{"formula": "manganese aluminate spinel", "xc": "r2SCANh", "calculated band gap Eg [eV]": 4.31}
{"formula": "cotunnite-type barium iodide", "xc": "LAK", "calculated band gap Eg [eV]": 3.91}
{"formula": "tolbachite (CuCl2)", "sg": "C2/m", "xc": "r2SCAN0", "calculated band gap Eg [eV]": 4.33}
{"formula": "scheelite-type strontium molybdate", "case": "r2SCAN-optimized structure", "xc": "G0W0 from r2SCAN", "calculated band gap Eg [eV]": 6.18}
{"formula": "Rb₂Cu₂TiS₄", "sg": "P4₂/mcm", "case": "r2SCAN-optimized structure", "measured": "band gap 2.19 eV (optical absorption)", "xc": "r2SCANh", "calculated band gap Eg [eV]": 2.50}
{"formula": "Er₂CdS₄ spinel", "measured": "optical gap 1.8 eV (spinel, approximate, optical absorption)", "xc": "HSE06+D3", "remark": "4f levels left out", "calculated band gap Eg [eV]": 2.06}
{"formula": "rutile GeO2", "sg": "P42/mnm", "measured": "band gap 4.68 eV (rutile, 10 K, optical absorption)", "xc": "MS2", "calculated band gap Eg [eV]": 2.21}
{"formula": "chromium hexacarbonyl", "sg": "Pnma", "xc": "DFT-r2SCAN", "calculated band gap Eg [eV]": 3.88}
{"formula": "cubic iron(II,III) oxide", "xc": "HSE06+D3", "remark": "D3 may have made this false", "calculated band gap Eg [eV]": 0.78}
{"formula": "demicheleite-(Br) (bismuth sulfobromide)", "measured": "band gap 1.88 eV (SbSI type)", "xc": "HSE06+D3", "calculated band gap Eg [eV]": 2.63}
{"formula": "CsErZnSe3", "sg": "Cmcm", "measured": "optical gap 2.56 eV (for the face normal to the 10.9 Å axis, at an unstated temperature, by optical absorption, on a single crystal)", "xc": "DFT-PBE", "remark": "4f levels left out", "calculated band gap Eg [eV]": 2.15}
{"formula": "defect chalcopyrite CdGa2S4", "sg": "I-4", "case": "on the r2SCAN structure", "measured": "band gap 3.58 eV (reflection spectra)", "xc": "DD-r2SCANH with spin-orbit coupling", "calculated band gap Eg [eV]": 3.85}
{"formula": "1T-zirconium disulfide", "sg": "P3̄m1", "case": "using the r2SCAN-rVV10 relaxed structure", "measured": "band gap 1.78 eV (single crystal, optical absorption)", "xc": "LC-ωPBE", "calculated band gap Eg [eV]": 6.33}
{"formula": "OsSb2", "sg": "Pnnm", "case": "on the r2SCAN structure", "measured": "band gap 0.21 eV (powder, 298 K, diffuse reflectance)", "xc": "G0W0 from r2SCAN", "calculated band gap Eg [eV]": 0.72}
{"formula": "chalcopyrite cadmium germanium arsenide", "sg": "I4̄2d", "measured": "band gap 0.55 eV (chalcopyrite)", "xc": "r2SCANh", "calculated band gap Eg [eV]": 0.58}
{"formula": "Tl2CeP2S7", "sg": "P21/c", "case": "on the r2SCAN+rVV10 structure", "xc": "DFT-HSE06", "calculated band gap Eg [eV]": 3.12}